ordered In0.2Ga0.8P0.4Sb0.6 (space group #160), pressure: 2 GPa; GGA-PBEsol; lowest zone-centre optic mode frequency (negative when imaginary): 31.80 cm^-1
Ta4Cr3 (space group P6/mmm), +1.2% uniaxial strain along [0001]; r2SCAN meta-GGA; atomic volume: 15.4 Å3/atom
Co4GaSn3 (space group #47); PET-OMat-S (machine-learned potential); formation energy from the elements: 0.06 eV per atom
Sr2Ag3In (space group Cm); PET-OMat-S (machine-learned potential); lowest zone-centre optic mode frequency (negative when imaginary): 52.49 cm^-1
Cu3BiTe4 (space group #139); GGA-PBEsol; formation energy from the elements: 0.13 eV per atom
Pt2CuZn (space group #65); GGA-PBEsol; lowest zone-centre optic mode frequency (negative when imaginary): 28.91 cm^-1; EPC constant λ: 0.156; electron mean free path at 300 K: 24.31 nm
Ga3In2As4Sb (space group Imm2); PET-OMat-S (machine-learned potential); atomic volume: 27.3 Å3/atom
Cs3OI (space group #221); r2SCAN meta-GGA; calculated smallest valence-to-conduction band gap at the same k-point: 0.895 eV
InSbSeTe2 (space group #12); HSE06+D3(BJ); atomic volume: 28.3 Å3/atom
K2PtS2 (space group #36); GGA-PBEsol; static εr: 9.1
Cs3YNb2O8 (space group P-3m1); r2SCAN meta-GGA (remark: doubtful); mh* (harmonic average over directions): 3.349 m_e
HgAt (space group #216); HSE06 hybrid DFT; N(E) within ~0.2 eV of EF: 0.607 states/eV per atom; Fermi-surface average of vF: 5.058 10⁵ m/s
Ga4Al3N5As2 (space group #8); DFT-LDA; calculated VBM–CBM gap: 0.00 eV
IGZO (space group #160), +1% biaxial (10-10) strain at constant perpendicular cell length; GGA-PBEsol; elastic strain energy: 2.002 meV per atom; mean biaxial stress (tension positive): 3.664 GPa
ZrHf2SSe5 (space group #156), pressure: 0.5 GPa; r2SCAN+rVV10 (remark: without LO-TO splitting); maximum zone-center phonon frequency (no LO-TO splitting): 321 cm^-1
Ag2PbSiTe4 (space group #121), at the lattice parameters of Ag2CdSiTe4; GGA-PBEsol (remark: without LO-TO splitting); maximum zone-center phonon frequency (no LO-TO splitting): 368 cm^-1
AuCuGa2O4 (space group #187), pressure: 8 GPa; GGA-PBEsol; lowest zone-centre optic mode frequency (negative when imaginary): 44.33 cm^-1
SrPt3P (space group #99); HSE06 hybrid DFT; bulk modulus K: 134 GPa
TiRh7 (space group #225), (001) biaxial strain, ε = +2%; DFT-LDA; atomic volume: 13.6 Å3/atom
ordered Cs2CaTe1.5S0.5 (space group #8), +4.5% shear deformation between [001] and [010]; GGA-PBEsol; lowest zone-centre optic mode frequency (negative when imaginary): 25.58 cm^-1; relative permittivity εr (electronic contribution, averaged over directions): 3.995; direction-averaged n(0): 1.999
Sc3Zr (space group #221); SOGGA (remark: doubtful); Fermi-surface average of vF: 1.970 10⁵ m/s
TiHfAu (space group #129); DFT-LDA; atomic volume: 17.6 Å3/atom
TiTaWGa (space group #216); HSE06 hybrid DFT; lowest zone-centre optic mode frequency (negative when imaginary): 155.6 cm^-1
B1 zirconium nitride, (110) biaxial strain, ε = -0.8%; GGA-PBEsol; N(E) within ~0.2 eV of EF: 0.321 states/eV per atom; Fermi-surface average of vF: 10.38 10⁵ m/s; Drude ħω_p (rms average over x, y and z): 8.955 eV; orientation-averaged ρλ product: 6.561 10⁻¹⁶ Ω m²; elastic strain energy: 2.259 meV per atom; mean biaxial stress (tension positive): -4.046 GPa [experimental value: ZrN (Fm-3m): plasma energy = 8.07 eV (at room temperature, by spectroscopic ellipsometry, on an epitaxial film)]
strontium gallate (space group #4); r2SCAN+D3(BJ); static εr: 9.2 [experimental value: SrGa2O4 (phase not stated): static permittivity = 9.2 (ceramic, at microwave frequency, sintered at 1275 C)]
ZrAg5Ga (space group #123); HSE06 hybrid DFT; atomic volume: 19.4 Å3/atom
Zn3SiGe2P6 (space group #5); r2SCAN meta-GGA; atomic volume: 19.5 Å3/atom
Sn8PbGe (space group #83); r2SCAN meta-GGA; max. Γ phonon freq. (computed cell): 99.45 cm^-1
bismuth-I, (11-20) biaxial strain, ε = +1.6%; PET-OMat-S (machine-learned potential); lowest zone-centre optic mode frequency (negative when imaginary): 79.41 cm^-1
strontium hafnate (space group #167); GGA-PBEsol; atomic volume: 13.5 Å3/atom
Ba3Ca3Se5S (space group Cm); r2SCAN meta-GGA; mean nearest-neighbour (NN) distance of sulfur for a coordination number of 6: 3.082 angstrom; mean nearest-neighbour (NN) distance of selenium for a coordination number of 6: 3.142 angstrom
Sn4PbGeSi2 (space group #8); DFT-LDA; atomic volume: 28.1 Å3/atom